Within PBE0@PBE, Mo2S3Se (space group P21/m) is found to have a computed band gap of 1.85 eV. Measurements on Mo2S3Se (alloy, P63/mmc) find an optical gap of 1.79 eV (1 layer, photoluminescence). Ta<sub>2</sub>O<sub>5</sub> (space group Pmmn, no. 59) (-1.5% biaxial strain in the (100) plane) was studied in HSE06@PBE, where its computed band gap equals 3.93 eV. In the lab, unstrained Ta2O5 (phase not stated) shows a band gap of 4.0 eV. GeBi<sub>4</sub>Te<sub>7</sub> (space group P-3m1, no. 164) was studied in optB88-vdW, where its computed band gap equals 0.44 eV. As measured, it has a band gap of 0.21 eV (electrical resistivity). Within HSE06@PBE, NbTaLi<sub>2</sub>O<sub>6</sub> (space group P4/m, no. 83) (at 4 GPa) is found to have a computed band gap of 3.96 eV. Within LDA, ReVSe<sub>4</sub> (space group P-6m2, no. 187) (at 3 GPa) is found to have a computed band gap of 0.00 eV. Within PBE, NiLa<sub>2</sub>S<sub>4</sub> (space group I4/mmm, no. 139) (-3% uniaxial strain along [001], other dimensions held) is found to have a computed band gap of 0.00 eV. Within PBEsol, GaAlPSb (space group R3m) (+1.5% biaxial strain in the (10-10) plane) (remark: doubtful: the gap is so narrow that the bands may be crossed or inverted) is found to have a computed band gap of 0.12 eV. Mn<sub>2</sub>Sb<sub>2</sub>Te<sub>5</sub> (space group P-3m1, no. 164) (spins alternating (10-11) planes) was studied in HSEsol, where its computed band gap equals 0.42 eV. Within LDA, BeTeO<sub>4</sub> (space group I-4, no. 82) (+1.8% shear strain between [100] and [001]) is found to have a computed band gap of 2.83 eV. Within HSE06, Ge<sub>3</sub>Si (space group P-4m2, no. 115) is found to have a computed band gap of 0.93 eV. Within r2SCAN, Zr<sub>3</sub>HfSe<sub>8</sub> (space group C2/m, no. 12) (+1.2% uniaxial strain along [100]) is found to have a computed band gap of 0.59 eV. SrRb<sub>3</sub> (space group Pm-3m, no. 221) was studied in PBEsol, where its computed band gap equals 0.00 eV.